compound; space group; case; observed; functional; remark; highest zone-center phonon frequency [cm-1]
VN; P63/mmc; -0.5% biaxial strain in the (0001) plane; -; DFT (PBEsol); without LO-TO splitting; 723
ordered In0.5Ga0.5P0.5Sb0.5; P3m1; (0001) in-plane biaxial strain of +2.4%; -; DFT (PBEsol); without LO-TO splitting; 320
rock-salt TiN; Fm-3m; at 6 GPa; -; DFT-LDA; without LO-TO splitting; 574
ordered Zr0.5Ti0.5O2; I-4m2; under uniaxial strain of +1% in the [110] direction, other dimensions fixed; unstrained Zr0.5Ti0.5O2 (alloy, Pbcn): highest zone-centre phonon 799 cm⁻¹ (Raman spectroscopy); rigid-ion Morse (force field); without LO-TO splitting; 916